formula  symmetry  system  theory  remark  result  measured
Ca2In4Si3Ge  Cm  -  r²SCAN  -  average volume per atom 24.6 Å3/atom  -
Pb3MgSe2Te2  R3m  +1% biaxial strain in the (10-10) plane  GGA-PBEsol  -  average volume per atom 29.2 Å3/atom  -
Cd2LaZn3  P6/mmm  -  PET-OMat-S (machine-learned potential)  without LO-TO splitting  highest optical phonon frequency at Γ 183 cm^-1  -
Hf3S2Se3Te  P3m1  -  rVV10  -  average volume per atom 25.6 Å3/atom  -
WNiB  Cmcm  -  GGA-PBEsol  -  vL (polycrystal) 6.181 km/s; vt (polycrystal) 3.403 km/s; θD^el 518.7 K  -
Zr3S4Te2  P3m1  -  rVV10  -  min. optical phonon freq. at Γ (imag. as negative) 20.25 cm^-1  -
La2OTeS  Ima2  -  r²SCAN  -  low-frequency dielectric constant 33.3  -
Fe2RuIn3  P4/mmm  -  HSE  doubtful  enthalpy of formation 0.11 eV atom⁻¹  -
cinnabar-type CdTe  -  -1.2% biaxial strain in the (10-10) plane  GGA-PBEsol  without LO-TO splitting  highest optical phonon frequency at Γ 174 cm^-1  unstrained CdTe (F-43m): highest zone-centre phonon = 141 cm⁻¹ (Raman scattering)
HfPt2Au  I4/mmm  -0.5% biaxial strain in the (001) plane  PET-MAD-S 1.6 (machine-learned potential)  -  energy difference ΔE with respect to the unstrained lattice 0.658 meV/atom; avg. in-plane stress (+ = tension) -1.249 GPa  -
GaAl3As2Sb2  P3m1  -  LDA  -  average volume per atom 25.3 Å3/atom  -
BaNiSe3  P63/mmc  -  PET-OMAD-S (machine-learned potential)  -  min. optical phonon freq. at Γ (imag. as negative) 35.99 cm^-1  -
SrBePH  P3m1  -  PET-OMAD-S (machine-learned potential)  -  polycrystalline shear modulus in the Voigt-Reuss-Hill approximation 50.75 GPa; polycrystalline Young's modulus (Hill) 120.7 GPa; single-crystal elastic constant C11 147.5 GPa; single-crystal elastic constant C12 36.17 GPa; single-crystal elastic constant C13 31.33 GPa; single-crystal elastic constant C33 99.91 GPa  -
Y3Ru2In  P4/mmm  -  SevenNet-l3i5 (machine-learned potential)  -  polycrystalline shear modulus in the Voigt-Reuss-Hill approximation 18.47 GPa; polycrystalline Young's modulus (Hill) 51.36 GPa; single-crystal elastic constant C11 136.0 GPa; single-crystal elastic constant C12 70.50 GPa; single-crystal elastic constant C13 63.35 GPa; single-crystal elastic constant C33 76.84 GPa  -
NaScPb2O6  R3  -  MACE-MPA-0 (machine-learned potential)  -  average volume per atom 13.9 Å3/atom  -
W3Rh  Fm-3m  -  GGA-PBEsol  -  average volume per atom 15.3 Å3/atom  -
RbKZn2P2  P-3m1  -  r²SCAN  -  enthalpy of formation -0.57 eV atom⁻¹  -
ZrVSi2O7  C2  -  MS1  -  maximum local spin moment 2.634 Bohr magnetons  -
CsKMg2P2  P4mm  -  HSE  -  theoretical band gap 2.15 eV  -
RhAs  P63/mmc  on the lattice of RhSb  r²SCAN  without LO-TO splitting  highest optical phonon frequency at Γ 162 cm^-1  -
TaW3Ru2  Cmm2  -  SOGGA  -  electronic DOS in a window of about ±0.2 eV centered on the Fermi energy 0.895 states/eV per atom  -
Ge3Sn3C2  Pmm2  -  r²SCAN  -  crystallographic density Dx 6.173 g/cm^3; average nearest-neighbour interatomic distance 2.310 angstrom; cell parameter a 3.247 angstrom; cell length b 3.369 angstrom; lattice constant c 14.71 angstrom; average first-shell bond length around the Sn site 2.865 angstrom  -
Ca2Cu4SeS3  Cm  -  SevenNet-l3i5+D3(BJ) (machine-learned potential)  without LO-TO splitting  highest optical phonon frequency at Γ 310 cm^-1  -
BaSrMg2  P4/mmm  -  HSE  -  min. optical phonon freq. at Γ (imag. as negative) 43.24 cm^-1  -
InScGe2O7  C2  on the lattice of YScGe2O7  r2SCANh  -  theoretical smallest direct gap 4.276 eV  -
SnGe  Pmna  -  r²SCAN  -  electronic DOS in a window of about ±0.2 eV centered on the Fermi energy 0.069 states/eV per atom  -
FeCo2AlC  P4/mmm  +2% biaxial strain in the (100) plane, other dimensions held  LDA  -  total magnetic moment per atom 0.16 Bohr magnetons per atom  -
LaZnPO  R-3m  -3% uniaxial strain along [11-20]  HSE03  -  min. optical phonon freq. at Γ (imag. as negative) 77.81 cm^-1  -
MgCd2S2Se  I-4m2  +0.8% biaxial strain in the (001) plane  GGA-PBEsol  -  min. optical phonon freq. at Γ (imag. as negative) 47.70 cm^-1; average κL at 300 K 6.855 W/(m·K); κL (⊥ c, 300 K) 7.621 W/(m·K); directionally averaged lattice thermal conductivity at 300 K without isotope scattering 7.024 W/(m·K)  -
Al4N3P  I-42m  -  HSE12  -  theoretical smallest direct gap 2.569 eV  -
WCu2  P6/mmm  on the lattice of TiCu2  LDA  doubtful  average Fermi velocity 2.913 10⁵ m/s  -
MgLaRhSi2  I-4m2  -  r2SCAN+rVV10  -  average volume per atom 18.7 Å3/atom  -